compound, space group, system, theory, remark, result, measured
ScNi4Zn intermetallic, "F-43m, No. 216", -, r2SCAN, -, mean ε2 of the transitions between bands from 800 to 2500 nm 57.7; mean absorption of a small sphere in water from 700 to 1350 nm 3.5 μm² per μm³; mean absorption of a small sphere in water from 400 to 700 nm 19.6 μm² per μm³, -
Na2BaSiS4, "I-42m, No. 121", -, r2SCAN, -, shear modulus 15 GPa; Young's modulus 40 GPa, -
yttrium copper antimonide (Y3Cu3Sb4), "I-43d, No. 220", -, HSE06, -, lattice thermal conductivity in its best direction at 300 K by the Boltzmann equation in HSE06 2.54 W/(m K), -
2H-tin(IV) sulfide, -, -, r2SCAN+rVV10, -, lattice thermal conductivity in its best direction at 300 K by the Boltzmann equation in r2SCAN 16.14 W/(m K), -
strontium hafnium phosphide (SrHfP2), "R-3m, No. 166", "temperature: 350, mass of: Hf, mass: 91.2", "Boltzmann equation in r2SCAN, with Hf's mass set to 91.2", -, "mean width of the phonons, as a share of their frequency, at 350 K by the Boltzmann equation in r2SCAN, with one element's mass changed 0.99 %; share of the lattice thermal conductivity that is tunnelling between modes at 350 K by the Boltzmann equation in r2SCAN, with one element's mass changed 1.16 %; share of the heat-carrying phonons' scattering that is by four-phonon collisions at 350 K by the Boltzmann equation in r2SCAN, with one element's mass changed 7.7 %; free path beyond which half of the heat is carried at 350 K by the Boltzmann equation in r2SCAN, with one element's mass changed 27.7 nm", -
Sc2CdN, Pmmn, -, "r2SCAN, Reuss's bound at 300 K", -, Reuss bulk modulus at 300 K by r2SCAN 92.5 GPa, -
Sc6Ni2Sn intermetallic, "Immm, No. 71", -, r2SCAN, -, volume 20 Å³ per atom, -
MnSb4O12, "P1, No. 1", -, Boltzmann equation in the hybrid HSE06, without scattering by spins, ratio of the best direction's lattice thermal conductivity to the worst's at 300 K by the Boltzmann equation in HSE06 1.78; lattice thermal conductivity in its worst direction at 300 K by the Boltzmann equation in HSE06 11.54 W/(m K); mean lattice thermal conductivity in HSE06 at 300 K 15.33 W/(m K), -
MnFeAl intermetallic, "P63/mmc, No. 194", "double counting: fixed, bands: r2scan, kelvin: 600", r2SCAN+DMFT at 600 K with a fixed double counting, -, resistivity's change with a tenth of the assumed scattering rate 7 %; paramagnet's power factor at 600 K by DMFT 0.7 μW/(cm K²); electrons' thermal conductivity at 600 K by DMFT 9.4 W/(m K), -
AgCdSb, F-43m, (331) surface, r2SCAN+rVV10, -, surface energy 0.7 J/m², -
V6MnGe, Pm-3, -, r2SCAN, -, volume 13 Å³ per atom, -
SrCu(SeO3)2, "C2/c, No. 15", -, r2SCAN+U, -, bulk modulus 51 GPa, -
InAsSe, "C2/m, No. 12", -, r2SCAN+rVV10, -, energy of formation -0.4 eV per atom, -
niobium antimonide (Nb5Sb4), "I4/m, No. 87", -, r2SCAN+rVV10, -, volume 21 Å³ per atom, volume = 21.02 Å³/atom (diffraction)
antiperovskite Mn3InN, "Pm-3m, No. 221", -, r2SCAN, -, theoretical band gap 0.0 eV, -
CoV2Se4, C2/m, -, r2SCAN, -, energy of formation -0.8 eV per atom, -
palladium vanadium oxide (PdV2O6), "P42/mnm, No. 136", -, r2SCAN+U, -, net moment 0.0 μB per atom, -
molybdenum copper silicide (MoCu4Si3), "P4/mmm, No. 123", -, r2SCAN, -, "spin polarisation of the current, negative for the minority spin 0.00 %; lowest plasma frequency of any direction 4.56 eV; highest plasma frequency of any direction 4.82 eV; resistivity times mean free path 13.6 10⁻¹⁶ Ω m²; resistivity times mean free path, along the best axis 13.1 10⁻¹⁶ Ω m²; resistivity times mean free path, along the worst axis 13.9 10⁻¹⁶ Ω m²", -
Tm2Hg intermetallic, "I4/mmm, No. 139", (103) surface plane, r2SCAN+rVV10, -, work function 3.7 eV, -
aluminum lead telluride (Al2PbTe), "I-42d, No. 122", (211) surface plane, r2SCAN+rVV10, -, surface energy 0.6 J/m², -
α-silicon nitride, -, -, Boltzmann equation in r2SCAN, -, "share of the lattice thermal conductivity that is tunnelling between modes at 300 K by the Boltzmann equation in r2SCAN 0.37 %; ratio of the best direction's lattice thermal conductivity to the worst's at 300 K by the Boltzmann equation in r2SCAN 1.31; lattice thermal conductivity in its worst direction at 300 K by the Boltzmann equation in r2SCAN 139.73 W/(m K); mean width of the phonons, as a share of their frequency, at 300 K by the Boltzmann equation in r2SCAN 0.17 %; mean lattice thermal conductivity in r2SCAN at 300 K 154.2 W/(m K)", thermal conductivity = 59 W/(m K) (300 K)
ScHfSn intermetallic, "P63/mmc, No. 194", -, isotropic Eliashberg theory in PBEsol, -, superconducting temperature by isotropic Eliashberg theory 3.2 K, -
HoIrSi3, I4mm, (100) surface, r2SCAN, -, surface energy 1.3 J/m², -
Ta2Te, P4/nmm, -, r2SCAN+rVV10, -, shear modulus 29 GPa; Young's modulus 77 GPa, -